Calculated properties

r2SCAN meta-GGA gives GdAg8Hg15CdGa7S32 [P1] an enthalpy of formation of -0.48 eV atom⁻¹.

r2SCAN meta-GGA gives Hf₁₂La₅BaN₁₈ [C2/m, No. 12] a mass density of 10.99 g cm⁻³, an energy above the lowest-energy combination of other phases of 18 meV per atom, an E_coh per atom of 6.92 eV atom⁻¹ and an electronic density of states at the Fermi level N(EF) of 0.25 per eV per atom.

r2SCAN meta-GGA gives Zn₂Ru₂Ti [I4/mmm, No. 139] an atomic volume of 13.9 Å³ per atom.

r2SCAN meta-GGA gives ThCaN₂ [I4₁/amd, No. 141] a mass density of 7.44 g cm⁻³, an energy above the lowest-energy combination of other phases of -172 meV per atom and an E_coh per atom of 6.04 eV atom⁻¹.

HSE06 hybrid DFT gives RuOF2 [Cmmm] a calculated energy band gap of 2.25 eV.

r2SCAN meta-GGA gives ZnCoFe₆ [P4/mmm, No. 123] a calculated energy band gap of 0.00 eV.

r2SCAN meta-GGA gives Lu₁₀LiNa₄CsO₁₈ [C2/m, No. 12] an enthalpy of formation of -3.25 eV atom⁻¹.

r2SCAN+U, without spin-orbit coupling, over all directions predicts that FeNi₂₃Zn₆O₃₀ [Cm, No. 8] has an electron band mass of 0.31 m_e.

HSE06 hybrid DFT gives Bi₄PbBa₃O₁₂ [R3̄, No. 148] a calculated energy band gap of 0.72 eV.

HSE06 with spin-orbit coupling where it matters, at 300 K gives Mg2CdZnTe4 [I-4] (carriers: holes) a valence-band DOS effective mass md* from HSE06 of 0.94 m_e.

r2SCAN meta-GGA predicts that Be₂Si₂C₃ [I4̄m2, No. 119] has a m*_DOS,e of 0.53 m_e, a density of states effective mass of holes mdh of 2.80 m_e, a smallest vertical gap to the next band up among states near the conduction band edge of 2.00 eV, an electron effective mass in the lightest direction of 0.29 m_e, a maximum directional electron effective mass of 0.33 m_e and an abs(Ec↑ − Ec↓) of 0.00 eV.

Experiment gives MnCr2O4 (Fd-3m) a volume of 10.72 Å³/atom (diffraction). r2SCAN meta-GGA gives manganese chromite [Fd3̄m, No. 227] an atomic volume of 10.6 Å³ per atom.